Calculated properties

formula; symmetry; system; method; remark; result; lab value
Ni3Au3Pd2; C222; -; optPBE-vdW; -; volume per atom 15.0 Å³/atom; -
Sr2ZnI6; C2/m; -; rVV10; -; "hole effective mass (harmonic mean over directions) 1.307 m0; Hill shear modulus 10.99 GPa; Young's modulus E in the Hill approximation 28.37 GPa; isotropic Poisson ratio (VRH) 0.291"; -
Hf4SeS; P-6m2; -; PET-MAD-S 1.6 (machine-learned potential); -; lowest q = 0 optical phonon frequency ν_opt (minus sign if imaginary) 71.96 cm-1; -
ScZn2Ge; P4/mmm; -; PBEsol; -; electrical resistivity at 300 K 9.7 micro-ohm cm; -
diiron boride; C2/m; -; WC; -; "DOS within ~0.2 eV of E_F 0.657 states/eV per atom; spin polarization near E_F -34.99 %; maximum local spin moment 2.034 μ_B"; Fe2B (tetragonal CuAl2-type, I4/mcm): ordered moment = 1.9 μB (for Fe)
cesium hexafluorohafnate; Fm-3m; -; PET-MAD-S 1.6 (machine-learned potential); -; formation energy -3.71 eV/atom; -
CsK4CuO2S; P4/mmm; -; PBEsol+U; -; conduction-band effective mass 0.61 m0; -
Rb2HfCl2I4; C2/m; -; mBEEF; doubtful; conduction-band effective mass 1.80 m0; -
rubidium tantalate; R-3; -; PBEsol; -; static relative permittivity 9.8; RbTaO3 (Pm-3m): static permittivity = 1500 (300 K, LCR meter)
RuRh4Co5; P4/mmm; -; HSEsol; -; volume per atom 12.8 Å³/atom; -
Sn3As2SeS5; P1; +1% biaxial strain in the (010) plane; PET-OMAD-S (machine-learned potential); -; lowest q = 0 optical phonon frequency ν_opt (minus sign if imaginary) 29.95 cm-1; -
Ba6SeTe3S2; C2; -; r2SCAN; doubtful: it includes the strain energy of another functional's geometry; formation energy -2.22 eV/atom; -
RuIn2; Fddd; at 3 GPa; r2SCAN; without LO-TO splitting; ω_max(Γ) 233 cm-1; -
HfNbSn; I4/mmm; -; PET-MAD-S 1.6 (machine-learned potential); -; "elastic modulus C44 47.64 GPa; isotropic Poisson ratio (VRH) 0.387"; -
In4Al3N7; R3m; -; PET-MAD-S 1.6 (machine-learned potential); -; "elastic modulus C44 60.28 GPa; isotropic Poisson ratio (VRH) 0.302; Vickers hardness (empirical model) 11.24 GPa; polycrystalline longitudinal sound velocity 6.791 km/s; aggregate shear-wave velocity V_S 3.616 km/s; θ_D^el 507.6 K"; -
O; Cmcm; -; r2SCAN+D3(BJ); doubtful; "lattice parameter a 7.498 angstrom; b-axis length 4.110 angstrom; average nearest-neighbor distance 1.204 angstrom; shortest O–neighbor distance in the first coordination shell 1.204 angstrom; longest O–X distance (X = first-shell neighbor) 1.204 angstrom"; -